First-principles data

BaCl2 (barium chloride) (I41/amd) by r2SCAN+rVV10 -> volume 44.4 Å³/atom [expt.: BaCl2 (Fm-3m): volume 32.95 Å³/atom (diffraction)]
Li5Al2CrNb2O10 (R-3m) by r2SCAN -> volume 8.8 Å³/atom
Zn3InSi (P4/mmm) by r2SCAN -> volume 17.8 Å³/atom
C2 Hf3 Pt1 (C2/m) by r2SCAN -> volume 14.7 Å³/atom
ScS2 (P-1) by r2SCAN+rVV10 -> volume 19.9 Å³/atom
β-krypton difluoride by r2SCAN+rVV10 -> volume 19.2 Å³/atom
Ag3 Ge3 Sc2 (Pmmn) by r2SCAN -> volume 18.2 Å³/atom
cubic dititanium carbide by r2SCAN -> volume 13.3 Å³/atom
O9 V7 (R3c) by r2SCAN+U -> volume 10.3 Å³/atom
ZrF4 (Cmcm), no spin by r2SCAN+rVV10 -> volume 13.3 Å³/atom [expt.: ZrF4 (P42/m): volume 12.04 Å³/atom (293 K, diffraction)]
O4 Zn2 Zr1 (Pbcn) by r2SCAN -> volume 12.1 Å³/atom
Cs6TeS (Imm2) by r2SCAN+rVV10 -> volume 61.2 Å³/atom
Co2 Fe3 Rh1 (P-3m1) by r2SCAN+rVV10 -> volume 12.1 Å³/atom
InVO4 (indium vanadate) (P-1) by r2SCAN -> volume 11.2 Å³/atom [expt.: InVO4 (Cmcm): volume 13.53 Å³/atom (diffraction)]
SrSn2Bi2As4 (P-3m1) by PBEsol -> volume 27.2 Å³/atom
Bi2 Cl1 O4 Pr1 (P4/mmm) by r2SCAN+rVV10 -> volume 17.4 Å³/atom [expt.: volume 17.28 Å³/atom (diffraction)]